crystal & space group & system & functional & remark & result & expt. \\
\hline
Sb₂RuFeO₆ & Cm & [100] axis strained uniaxially by -1.5% & GGA-PBEsol & - & density of states within about 0.2 eV of the Fermi energy 0.654 states/eV per atom; electron spin polarization in an energy window around E_F -36.36 %; maximum spin magnetic moment on a single atom 3.667 μ_B; strain-induced change in total energy 0.931 meV/atom; uniaxial tensile stress (negative in compression) -1.458 GPa & - \\
CuAg₃Zn₂Si₂S₈ & P1 & [010] axis strained uniaxially by -2% & r²SCAN & - & atomic volume 19.9 Å³/atom & - \\
Co₇Ru & I4/mmm & - & GGA-PBEsol & doubtful: it relaxed to a cell whose proportions differ from the given one's by over 8% & net magnetization 1.64 μB/atom & - \\
Sc₂Mg₃Ge & Pm & - & HSE & doubtful: it includes the strain energy of another functional's geometry & E_f -0.17 eV/atom & - \\
RuPtNi₄ & C2/m & - & GGA-PBEsol & - & crystallographic density D_x 12.54 g/cm³; average nearest-neighbor distance 2.502 Å; lattice parameter a 8.064 Å; b-axis lattice constant 3.521 Å; cell parameter along the c axis 5.227 Å; β (conventional cell) 108.7 degrees & - \\
InBi & P42/mnm & - & B1WC & - & atomic volume 39.2 Å³/atom & InBi (P4/nmm): volume 29.88 Å³/atom (diffraction) \\
In3AlAs2Sb2 & P-4m2 & - & MACE-MPA-0 (machine-learned potential) & - & c44 30.35 GPa; VRH Poisson's ratio 0.310; Vickers hardness (empirical model) 3.248 GPa; longitudinal wave speed c_L in a polycrystal 3.898 km s⁻¹; transverse elastic wave velocity in the polycrystal 2.045 km s⁻¹; elastic Debye temperature θ_D 217.1 K & - \\
SnMoS₂Se₂ & Pm & under 2 GPa pressure & r²SCAN+rVV10 & - & density of states within about 0.2 eV of the Fermi energy 0.307 states/eV per atom & - \\
V₂Cu₃Ni₃ & Pmmm & - & PBEsol+SOC & - & density of states within about 0.2 eV of the Fermi energy 1.276 states/eV per atom; maximum spin magnetic moment on a single atom 1.594 μ_B; maximum on-site orbital magnetic moment (absolute value) 0.020 μ_B & - \\
Zn₄Cu₃ & I4/mmm & [110] axis strained uniaxially by -3% & r²SCAN & - & mean transverse strain ε_trans 1.317 % & - \\
PoSe₃ & Im-3m & under biaxial strain of +2.25% in the (001) plane, other dimensions fixed & r²SCAN & - & density of states within about 0.2 eV of the Fermi energy 0.597 states/eV per atom; mean carrier speed at the Fermi energy 12.21 10⁵ m/s; direction-averaged in-plane stress σ_ip (positive for tension) 3.118 GPa & - \\
Ta₆W₅Ru & Immm & - & GGA-PBEsol & - & density of states within about 0.4 eV of the Fermi energy 0.538 states/eV per atom & - \\
CoMnVS₄ & Cm & ↑↑↓ spin order & AM05 & - & computed E_gap 0.00 eV & - \\
BaAgF₆ & R-3m & - & PET-MAD-S 1.6 (machine-learned potential) & - & atomic volume 14.7 Å³/atom & - \\
YScTl₂Se₄ & P2/m & - & PET-OMAD-S (machine-learned potential) & - & E_f -1.30 eV/atom & - \\
Mn₃Si & Fm-3m & (001)-plane biaxial strain: +1% & MACE-MPA-0 (machine-learned potential) & - & strain-induced change in total energy 1.421 meV/atom; direction-averaged in-plane stress σ_ip (positive for tension) 2.082 GPa & - \\